When wurtzite zinc oxide (P63mc, #186) (under uniaxial strain of +1.2% in the [0001] direction) is calculated with GW (G₀W₀@PBEsol), the calculated bandgap is 1.8 eV. Experimentally, unstrained ZnO (P63mc) has a band gap of 3.2 eV (bulk).

When niobium ditelluride (Pa-3, #205) is calculated with DFT (r2SCAN), the N(E) within ~0.4 eV of E_F is 1.177 states/eV per atom.

When ordered Hf0.5Zr0.5MoSi (Pmc21, #26) ((001) plane strained biaxially by -1.6%) is calculated with DFT (r2SCAN), the a-axis lattice constant is 3.449 angstrom, the cell parameter along the b axis is 8.065 angstrom, the c-axis length is 7.047 angstrom, the volumetric mass density is 8.772 g/cm3, the average nearest-neighbour interatomic distance is 2.570 angstrom and the shortest center-to-vertex distance in the Mo coordination polyhedron is 2.487 angstrom.

When ordered W0.5Mo0.5Se0.75Te1.25 (P3m1, #156) (under uniaxial strain of +1% in the [0001] direction) is calculated with DFT-LDA, the m_h* (harmonic average over directions) is 0.735 m0.

We ran DFT (r2SCAN) on ordered Hf0.5Ti0.5O2 (P21/m, #11) and found that its total (electronic + ionic) dielectric constant is 10. Measurements on Hf0.5Ti0.5O2 (alloy, Pbcn) find a static permittivity of 33 (293 K, dielectric measurement at 1 kHz).

We ran DFT (PBEsol) on Al2Nb3Ti3C4 (P-3m1, #164) and found that its enthalpy of formation is -0.8 eV per atom.

When wurtzite GaAs (P63mc) is calculated with SevenNet-0 (machine-learned potential), the arithmetic mean of the Voigt and Reuss shear moduli is 26.86 GPa, the modulus of elasticity (Hill average) is 69.85 GPa, the ΔE relative to the ZB phase is 0.93 meV/atom, the ν_H is 0.300, the empirically predicted hardness H_V is 4.057 GPa and the aggregate compressional wave velocity V_P is 4.318 km s⁻¹. When GaAs (F-43m) is measured, the shear modulus is 46.6 GPa, the Young's modulus is 123 GPa and the Poisson's ratio is 0.24. When GaAs (cubic, F-43m) is measured, the longitudinal speed of sound is 5.2 km/s. When GaAs (sphalerite, F-43m) is measured, the Vickers hardness is 7.5 GPa (50 g load).

We ran DFT (PBEsol) on BaMn2Sb2 (I4/mmm) (+2.4% uniaxial strain along [110]) (remark: not the ground state) and found that its a-axis lattice constant is 4.491 angstrom, its c-axis length is 12.33 angstrom, its volumetric mass density is 6.553 g/cm3, its average nearest-neighbour interatomic distance is 2.832 angstrom, its shortest center-to-vertex distance in the Mn coordination polyhedron is 2.652 angstrom and its distance from Mn to its farthest first-shell neighbor is 2.652 angstrom. Experimentally, unstrained BaMn2Sb2 (tetragonal ThCr2Si2-type, I4/mmm) has a = 4.397, c = 14.33 Å (single crystal, 300 K, single-crystal XRD).